Calculated properties

wurtzite H4NF ([1-100], [0001] shear strain component = +4.5%) was studied in GGA-PBE, where its computed smallest valence-to-conduction band gap at the same k-point equals 6.197 eV. Within mBJ, ordered YGa0.5Al0.5O3 (P-6m2) is found to have a directionally averaged hole effective mass (harmonic mean) of 1.473 mₑ. Experiment gives ZnS (F-43m) a band gap of 3.54 eV (zincblende, 300 K, direct). zinc-blende ZnS (F-43m) was studied in PBEsol0, where its computed smallest valence-to-conduction band gap at the same k-point equals 3.766 eV. 3R-TaS2 (R3m) (pressurized to 1 GPa) was studied in rev-vdW-DF2, where its lowest zone-center optical phonon frequency (negative if imaginary) equals 229.3 cm-1. Experimentally, CuAl2 (CuAl2 type, I4/mcm) has a band gap of 0 eV (a metal, no gap). CuAl2 (C2/m) was studied in LDA, where its computed bandgap energy equals 0.00 eV. Experimentally, CrLaO3 (Pnma) has a formation enthalpy of -1536 kJ/mol (298.15 K, from solid-state cell emf measured at 875-1175 K). CrLaO3 (R-3c) was studied in r²SCAN (remark: doubtful: it includes the strain energy of another functional's geometry), where its enthalpy of formation equals -3.23 eV per atom. Within GGA-PBEsol, VAsBr (Cmmm) is found to have a longest Br bond length in the first coordination shell of 2.613 Å. Within SCAN, Al3PAs2 (I-4m2) (ε = +3.6% along [001], all other strain components zero) is found to have an E_strained − E_unstrained of 10.81 meV atom⁻¹ and a longitudinal stress in uniaxial tension (+) or compression (−) of 4.338 GPa. Within LDA, ordered Ge0.875Si0.125 (C2/m) (+1% biaxial strain parallel to (001)) is found to have a computed bandgap energy of 0.22 eV. In the lab, HfCl4 (P2/c) shows a formation enthalpy of -237 kcal/mol (298 K). Within RPBE, HfCl4 (C2/c) (remark: doubtful: it includes the strain energy of another functional's geometry) is found to have an enthalpy of formation of -1.78 eV per atom. Within LDA, RuSi (P63/mmc) (pressurized to 4.5 GPa) (remark: doubtful) is found to have a ⟨vF⟩ of 2.364 10⁵ m/s. Experimentally, FePO4 (Cmcm) has a = 5.231, b = 7.774, c = 6.333 Å (neutron powder diffraction, on the paper's own axes). Experimentally, FePO4 (FePO4-II (high-pressure phase), Cmcm) has a density of 3.84 g/cm³. Within GGA-PBE, CrVO4-type FePO4 (-1% biaxial strain parallel to (001)) is found to have a lattice parameter a of 5.254 Å, a lattice parameter b of 7.842 Å, a lattice constant c of 6.505 Å, a ρ of 3.738 g/cm³, a nearest-neighbor distance averaged over all atoms of 1.608 Å and a d_min(O–first shell) of 1.533 Å. Within rigid-ion Morse (force field), Zr2CaSr2O7 (I4mm) (remark: without LO-TO splitting) is found to have a top zone-centre optical mode of 908 cm-1. Ca4RbAsO3 (P-6m2) (+1.6% axial strain in the [0001] direction) was studied in r²SCAN, where its computed bandgap energy equals 1.67 eV. Within MACE-MPA-0 (machine-learned potential), ZrNbSi2 (Pm) is found to have an enthalpy of formation of -0.75 eV per atom. AlGa2AsSb2 (P3m1) was studied in GGA-PBEsol, where its V/N equals 26.6 Å3/atom.